When a neutral Cs vacancy in CsKS in P4/nmm (24-atom cell) is calculated with RS-DDH (remark: doubtful: the result may have an error that comes from the set-up or the analysis), the computed maximum gap around the Fermi energy is 3.587 eV.
When I substituting for Te (site 2 of 6) in CsSiTe3 in Cc (1 in 24) is calculated with DD-r²SCANH, the computed maximum gap around the Fermi energy is 1.441 eV, the computed E_gap (HOMO-LUMO) is 1.441 eV, the total magnetic moment per cell is 1 Bohr magnetons and the maximum local spin moment is 0.360 Bohr magnetons.
We ran HSE06 on a Nb_Mo center (site 1 of 2) in alpha-nickel(II) molybdate (1 in every 4 substituted) and found that its computed maximum gap around the Fermi energy is 2.907 eV, its computed E_gap (HOMO-LUMO) is 0.000 eV, its total magnetic moment per cell is 7 Bohr magnetons and its maximum local spin moment is 1.705 Bohr magnetons. In experiments on undoped NiMoO4 (C2/m), the band gap is 2.2 eV.
We ran r²SCAN+SOC on rock-salt yttrium mononitride in Fm-3m, #225 and found that its computed maximum gap around the Fermi energy is 0.563 eV and its computed E_gap (HOMO-LUMO) is 0.563 eV. As measured, it has a band gap of 1.5 eV.
When a N_O center (site 3 of 4) in ordered Sn0.25Ge0.75O2 in Pmmm, #47 (1 in every 32 substituted) is calculated with GGA-PBEsol, the computed maximum gap around the Fermi energy is 0.494 eV and the computed E_gap (HOMO-LUMO) is 0.494 eV.
We ran DD-r²SCANH on Mg4Zn4S7Se in Pm, #6 and found that its computed maximum gap around the Fermi energy is 4.093 eV and its computed E_gap (HOMO-LUMO) is 4.093 eV.
When Pt substituting for Be in zinc-blende BeSe in F-43m (1 in 27) is calculated with HSE06, the computed maximum gap around the Fermi energy is 1.516 eV, the total magnetic moment per cell is 2 Bohr magnetons and the maximum local spin moment is 0.860 Bohr magnetons. Experimentally, undoped BeSe (F-43m) has a band gap of 4.2 eV.
We ran HSEsol on a neutral V vacancy in TaVO5 in P4/nmm (28-atom cell) (remark: doubtful) and found that its computed maximum gap around the Fermi energy is 1.265 eV.
We ran HSE06 on a Zn_V center in orthorhombic indium orthovanadate (1 in every 6 substituted) and found that its computed maximum gap around the Fermi energy is 1.710 eV, its computed E_gap (HOMO-LUMO) is 0.977 eV, its total magnetic moment per cell is 3 Bohr magnetons and its maximum local spin moment is 0.893 Bohr magnetons.
We ran HSE06 on a P_N center (site 2 of 2) in LiCaGaN2 in P2_1/c, #14 (1 in every 16 substituted) and found that its computed maximum gap around the Fermi energy is 3.176 eV and its computed E_gap (HOMO-LUMO) is 3.176 eV.
When a neutral O vacancy (site 1 of 9) in Al2O3 in Pm (30-atom cell) is calculated with TASK, the computed maximum gap around the Fermi energy is 4.505 eV and the computed E_gap (HOMO-LUMO) is 4.505 eV. Measurements on undoped Al2O3 (R-3c) find a band gap of 9.57 eV (at an unstated temperature, by vacuum ultraviolet spectroscopy).
When a Ga_Ti center (site 1 of 2) in TiGeO4 in Pmmm, #47 (1 in every 8 substituted) is calculated with HSE06, the computed maximum gap around the Fermi energy is 2.940 eV and the computed E_gap (HOMO-LUMO) is 0.000 eV.
When a Vac_Ge⁰ center in HfGe2SiO8 in C2/m, #12 (supercell of 24 atoms) is calculated with DD-RSH-CAM (remark: doubtful), the computed maximum gap around the Fermi energy is 4.361 eV.
When a Bi_Cd center in Cu2CdSiS4 in Pmn2_1, #31 (1 in every 4 substituted) is calculated with r²SCAN+D3(BJ)-ATM, the computed maximum gap around the Fermi energy is 0.718 eV and the computed E_gap (HOMO-LUMO) is 0.718 eV. Experiment gives undoped Cu2CdSiS4 (orthorhombic, Pmn21) a band gap of 2.45 eV.
When BaCu2O2 in I41/amd is calculated with DSH, the computed maximum gap around the Fermi energy is 3.505 eV and the computed E_gap (HOMO-LUMO) is 3.505 eV.
When Tl3PO4 in P63 is calculated with GGA-PBEsol, the computed maximum gap around the Fermi energy is 2.487 eV and the computed E_gap (HOMO-LUMO) is 2.487 eV.
When a W_Si center in wurtz-stannite MgCu2SiSe4 (x_W = 12.5%) is calculated with r²SCAN, the computed maximum gap around the Fermi energy is 0.945 eV and the computed E_gap (HOMO-LUMO) is 0.945 eV.
When ordered Hg0.5Zn0.5O in I-42d, #122 is calculated with M08-SO (remark: doubtful), the computed maximum gap around the Fermi energy is 2.433 eV and the computed E_gap (HOMO-LUMO) is 2.433 eV.
We ran PBEsol+U on a Sn_Mg center in NaCl-type magnesium selenide (1 in every 27 substituted) and found that its computed maximum gap around the Fermi energy is 1.601 eV and its computed E_gap (HOMO-LUMO) is 1.601 eV. In experiments on undoped MgSe (zinc blende, F-43m), the band gap is 4.05 eV (300 K).
When a Sb_Te⁰ center (site 1 of 5) in TlGe3SbTe5 in Cm, #8 (supercell of 30 atoms) is calculated with HSE06, the computed maximum gap around the Fermi energy is 0.638 eV and the computed E_gap (HOMO-LUMO) is 0.000 eV.
We ran HSE06 on a Ta_Sc center (site 2 of 2) in Y3ScO6 in R-3, #148 (1 in every 4 substituted) and found that its computed maximum gap around the Fermi energy is 4.470 eV, its computed E_gap (HOMO-LUMO) is 1.242 eV, its total magnetic moment per cell is 2 Bohr magnetons and its maximum local spin moment is 1.304 Bohr magnetons.
When a Cl_F center in a sheet of AcFBrI (1 in every 9 substituted) is calculated with HSE06, the computed maximum gap around the Fermi energy is 4.818 eV and the computed E_gap (HOMO-LUMO) is 4.818 eV.
When a Nb_Mo center in Rb2MoO2S2 in C2/c, #15 (1 in every 4 substituted) is calculated with SCAN0 (remark: doubtful), the computed maximum gap around the Fermi energy is 2.505 eV.
When Ca4IrO6 in R-3c is calculated with r²SCAN+D3(BJ)-ATM, the computed maximum gap around the Fermi energy is 2.785 eV and the computed E_gap (HOMO-LUMO) is 0.000 eV.